trigonal Sc3Ga2Al3N8 in P3m1, trigonal, Zn_Ga defect (site 2 of 2), 1 out of 6 by DD-r2SCANH (remark: doubtful: the run may have ended in a false, metastable or unconverged electronic or spin state) → calculated widest band gap in the vicinity of the Fermi level 3.280 eV, calculated HOMO-LUMO gap 0.000 eV, maximum spin magnetic moment on a single atom 0.263 μB
rhombohedral ScHf2Zr4 in R-3m, rhombohedral by PET-OMAD-S (machine-learned potential) → lowest zone-center optical phonon frequency (negative if imaginary) 29.59 cm-1
orthorhombic LaRhGe2 (001) surface in Cmcm, orthorhombic, 4.3 Å thick film by r2SCAN meta-GGA → N(E) within ~0.2 eV of E_F 0.805 states/eV per atom
hexagonal Ni2Cu7 in P-62m, hexagonal by EAM (force field) → B_0 133 GPa
PtCo2NiGe4 in Pm by LAK (remark: doubtful: it includes the strain energy of another functional's geometry) → formation energy from the elements -0.1 eV per atom
chalcopyrite ZnGeP2 in I-42d by r2SCAN meta-GGA → cell volume per atom 20 A^3/atom [expt.: volume = 20.05 Å³/atom (diffraction)]
tetragonal Au14AgAl in P4/mmm, tetragonal, V_Au^× defect (site 4 of 5), 32-atom supercell, elemental reference states by vdW-DF2 (remark: doubtful: it includes the strain energy of another functional's geometry) → formation energy -1.0 eV
hexagonal Y2ScGa6 (10-10) surface in P6/mmm, hexagonal, 12.7 Å thick film by r2SCAN meta-GGA (remark: doubtful: it includes the strain energy of another functional's geometry) → surface energy per unit area 1.2 J/m^2
rhombohedral Hf3NbMo2N6 in R3, rhombohedral, W_Hf defect (site 3 of 3), 1 out of 12 by SCAN+rVV10 (remark: doubtful: it includes the strain energy of another functional's geometry) → energy of substitution 2.8 eV
tetragonal Pd4Zn2GaSn in P4/mmm, tetragonal, V_Pd^× defect, supercell of 32 atoms by r2SCAN meta-GGA → mean outward relaxation of the nearest neighbours around the defect -0.036 Å, largest atomic shift in the host crystal 0.139 Å
tetragonal BaPt2Al2 (100) surface in P4/nmm, tetragonal, 4.4 Å thick film by HSE03+SOC → N(E) within ~0.2 eV of E_F 0.360 states/eV per atom
tetragonal iron digermanide (FeGe2) in I4/mcm, tetragonal, Ta_Ge defect, 1 out of 16 by r2SCAN meta-GGA → energy of substitution -0.2 eV
Ca2Cu2Ga in C2/c by PET-MAD-S 1.6 (machine-learned potential) → lowest zone-center optical phonon frequency (negative if imaginary) 78.33 cm-1
tetragonal Ba4MgIn (110) surface in P4/mmm, tetragonal, 12.0 Å thick film by r2SCAN meta-GGA → mean nearest-neighbour distance 3.608 Å, z_max − z_min of the slab's atomic positions 9.260 Å, shortest nearest-neighbor distance 3.586 Å
Pb2SSe in Fmmm by r2SCAN meta-GGA (remark: doubtful) → electron effective mass m* 0.16 m_e
orthorhombic Ta5Pt (010) surface in Cmmm, orthorhombic, 13.5 Å thick film by HSE06 hybrid DFT (remark: doubtful: it includes the strain energy of another functional's geometry) → surface energy per unit area 3.2 J/m^2
enargite-type copper selenophosphate, Sn_Se defect (site 2 of 3), 1 out of 16 by r2SCAN meta-GGA → energy of substitution 1.7 eV
rhombohedral MgNiO3 in R-3, rhombohedral by PET-OMAD-S (machine-learned potential) → elastic tensor component C44 92.99 GPa, Poisson's ratio (Hill) 0.280, longitudinal sound velocity v_l (polycrystalline) 7.917 km/s, isotropic aggregate V_S 4.379 km/s, Debye temperature Θ_D from the average sound velocity 690.1 K
tetragonal PbB2Se4 (100) surface in I422, tetragonal, 11.1 Å thick film by DFT-LDA → EA 4.2 eV
rhombohedral PdNiF2 (11-20) surface in R-3m, rhombohedral, 8.6 Å thick film by DFT (PBEsol) → N(E) within ~0.2 eV of E_F 0.841 states/eV per atom, spin polarisation near the Fermi level -67.53 %, maximum spin magnetic moment on a single atom 1.494 μB
monoclinic NbNiTe5 in P21/m, monoclinic, Co_Ni defect, 1 out of 4 by r2SCAN+rVV10 → N(E) within ~0.4 eV of E_F 0.356 states/eV per atom
orthorhombic Nb12Al3Sn in Pmmm, orthorhombic by DFT (PBEsol) → N(E) within ~0.4 eV of E_F 1.185 states/eV per atom
tetragonal Cu2SiTe4 in I-42m, tetragonal, I_Te defect, dopant: I, 12.5% by DFT (PBEsol) → N(E) within ~0.4 eV of E_F 0.541 states/eV per atom
trigonal Hf3PtSe8 in P-3m1, trigonal, V_Hf^× defect (site 2 of 2), supercell of 36 atoms by r2SCAN+D3(BJ) → mean outward relaxation of the nearest neighbours around the defect -0.095 Å, largest atomic shift in the host crystal 0.107 Å
tetragonal Y3AgZn2 in P4/mmm, tetragonal by DFT (PBEsol) → B_0 69 GPa
tetragonal Pd3Sn in I4/mmm, tetragonal by r2SCAN meta-GGA → cell volume per atom 16 A^3/atom [expt.: Pd3Sn (Pm-3m): volume = 15.71 Å³/atom (diffraction)]
trigonal LaYCu2O4 (11-20) surface in P-3m1, trigonal, 5.5 Å thick film by vdW-DF3-opt2 (remark: doubtful: it includes the strain energy of another functional's geometry) → surface energy per unit area 1.0 J/m^2
cubic Mg4Pt4Zn3In in P-43m, cubic by PBEsol+SOC (remark: doubtful: it includes the strain energy of another functional's geometry) → mixing energy relative to MgPtIn and MgPtZn in the F-43m structure 18.88 meV atom⁻¹
tetragonal RuPt2 in I4/mmm, tetragonal, V_Ru^× defect, 27-atom supercell, Ru-rich conditions by DFT (PBEsol) → formation energy 0.9 eV
Cs2SnCl6 in P-3m1 by PET-MAD-S 1.6+D3(BJ) (machine-learned potential) → VRH shear modulus G 7.01 GPa, aggregate Young's modulus Y (VRH) 18.14 GPa, elastic tensor component C11 33.31 GPa, elastic tensor component C12 10.83 GPa, elastic tensor component C13 6.29 GPa, elastic tensor component C33 22.23 GPa
rhombohedral Ta3WC3 in R3m, rhombohedral by MACE-MPA-0 (machine-learned potential) (remark: without LO-TO splitting) → maximum zone-center phonon frequency (no LO-TO splitting) 616 cm-1
trigonal Ca2MgAg3 (10-10) surface in P-3m1, trigonal, 13.0 Å thick film by HSE06 hybrid DFT → work function φ 3.2 eV